First-principles data

Calculations on AuAgCuZn in F-43m with DFT-PBEsol yield a DOS near E_F (about ±0.2 eV) of 0.278 states/eV per atom, a mean Fermi velocity ⟨v_F⟩ of 12.59 10⁵ m/s, an arithmetic mean of the Voigt and Reuss shear moduli of 25.06 GPa, a Young's modulus E in the Hill approximation of 71.05 GPa, an elastic constant C11 of 146.5 GPa and an elastic constant C12 of 142.7 GPa.
Calculations on tetragonal ScPdCu in I4mm with DFT (LDA) yield a DOS near E_F (about ±0.2 eV) of 0.616 states/eV per atom and a mean Fermi velocity ⟨v_F⟩ of 3.971 10⁵ m/s.
With MACE-MPA-0 (machine-learned potential), we obtain for tetragonal Hf4GaSi in I422 an elastic constant C44 of 90.30 GPa, a Poisson's ratio from the Hill-averaged bulk and shear moduli of 0.277, a polycrystalline longitudinal elastic wave velocity v_l of 4.455 km s⁻¹, a transverse acoustic velocity v_T in polycrystalline form of 2.475 km s⁻¹ and a θ_D from elastic constants of 307.4 K.
Calculations on tetragonal TiMo3 in P4/mmm with DFT-PBEsol yield a bulk modulus B_0 of 231 GPa.
Calculations on tetragonal HfZrGe2O8 in I-4m2 with HSE06+BSE yield a BSE refractive index at 589 nm of 2.113.
With SCAN+rVV10, we obtain for rhombohedral CsClF6 in R-3m (-2% uniaxial strain along [11-20]) a cell volume per atom of 16.5 Å³ per atom.
With DFT-PBEsol, we obtain for tetragonal Sc2S in P4/nmm a cell length a of 3.597 Å, a lattice parameter c of 9.278 Å, a ρ of 3.374 g cm⁻³ and a mean NN distance of 2.505 Å.
With DFT-r2SCAN, we obtain for monoclinic CuAgB2S2Se2 in C2 (-1.6% biaxial strain in the (010) plane) a cell length a of 7.453 Å, a b-axis length of 9.345 Å, a lattice parameter c of 5.142 Å, a ρ of 5.273 g cm⁻³, a mean NN distance of 2.090 Å and a shortest center-to-vertex distance in the B coordination polyhedron of 1.933 Å.
Calculations on monoclinic ZrSe2I2 in C2/m (+2% biaxial strain in the (001) plane) with optB88-vdW yield a calculated minimum direct energy gap of 1.137 eV.
Calculations on orthorhombic Mg3ZrTi2Pd6 in Immm with EAM (force field) yield a bulk modulus B_0 of 145 GPa.
Calculations on trigonal Cd3ZnSe4 in P3m1 with DFT-r2SCAN yield a ρ of 5.464 g cm⁻³, a mean NN distance of 2.578 Å, a cell length a of 4.244 Å, a lattice parameter c of 14.00 Å and a ⟨d_NN⟩ (Se site, 4-fold coordination) of 2.609 Å.
Calculations on tetragonal Bi2O2Se in I4/mmm (+1% uniaxial strain along [001]) with DFT-PBEsol yield a cell volume per atom of 18.3 Å³ per atom. Experimentally, unstrained Bi2O2Se (I4/mmm) has a volume of 18.49 Å³/atom (diffraction).
With optB88-vdW, we obtain for monoclinic Ti2TaGe3 in P2/m a cell volume per atom of 16.6 Å³ per atom.
Calculations on monoclinic Ti2WAl3 in P2/m with PET-OMAD-S (machine-learned potential) yield a cell volume per atom of 15.4 Å³ per atom.
Calculations on cubic CmCo2 in Fd-3m with DFT-PBEsol (remark: not the ground state) yield a net magnetization of 2.67 Bohr magnetons per atom.
Calculations on MgCd2Se3 in Cmc21 (-1% biaxial strain in the (001) plane) with DFT-HSE06 (remark: without LO-TO splitting) yield a highest-frequency Γ mode without LO–TO splitting of 283 cm-1.
Calculations on cubic CdRuPdIn in F-43m (on the lattice of MgRuPdIn) with PET-OMat-S (machine-learned potential) (remark: without LO-TO splitting) yield a highest-frequency Γ mode without LO–TO splitting of 192 cm-1.
With rSCAN, we obtain for Rb2SeBr4 in I4/mmm (+2% biaxial strain in the (110) plane) a calculated minimum direct energy gap of 2.126 eV.
Calculations on tetragonal Cs3RbTe2 in P-4m2 with DFT (LDA) yield a cell volume per atom of 53.0 Å³ per atom.
With DFT-r2SCAN, we obtain for monoclinic Fe4Pt4AlGa in P2/m a net magnetization of 1.29 Bohr magnetons per atom.
With revTPSS, we obtain for dreyerite (BiVO4) a cell volume per atom of 14.5 Å³ per atom. Experiment gives it a volume of 14.63 Å³/atom (diffraction).
With rev-vdW-DF2, we obtain for cubic La6LuScO2 in Fm-3m a calculated energy band gap of 0.00 eV.
Calculations on orthorhombic InI in Cmcm with DFT-PBEsol yield a cell volume per atom of 34.6 Å³ per atom. In the lab, it shows a volume of 37.35 Å³/atom (diffraction).
Calculations on rhombohedral Cd2Ni3Si in R-3m (on the lattice of Mg2Ni3Si) with DFT-HSE06 yield a wavenumber of the lowest-lying optical phonon at the Brillouin zone centre (negative if imaginary) of 121.9 cm-1.
Calculations on triclinic NiSe6IBr in P1 with rVV10 yield a bulk modulus B_0 of 22 GPa.
With PET-OMat-S (machine-learned potential), we obtain for monoclinic K2NaGaI4 in P2/m a heat of formation of -1.25 eV atom⁻¹.
With rSCAN, we obtain for cubic Mn2CoGe in F-43m a calculated energy band gap of 0.00 eV.
Calculations on Nb9Fe2Ru in C2/m (+1% biaxial strain in the (001) plane) with DFT-PBEsol yield a DOS near E_F (about ±0.4 eV) of 0.809 states/eV per atom, a strain energy E_s of 2.845 meV per atom and an average in-plane stress (tensile positive) of 2.854 GPa.
With vdW-DF3-opt2, we obtain for tetragonal Ti4IrAg in P4/mmm (at 2 GPa) a DOS near E_F (about ±0.2 eV) of 0.533 states/eV per atom.
With DFT-PBEsol, we obtain for hexagonal SrCuBi in P6_3/mmc a heat of formation of -0.53 eV atom⁻¹.
Calculations on ZrHfS3Te in P3m1 (-1% biaxial strain in the (0001) plane) with r²SCAN+rVV10 yield a strain along the (0001) plane normal of 0.649 %.
With evGW@r²SCAN, we obtain for AlP in P42/mnm (on the lattice of AlAs) a calculated energy band gap of 2.81 eV. Experimentally, unstrained AlP (phase not stated) has a band gap of 2.45 eV (approximate).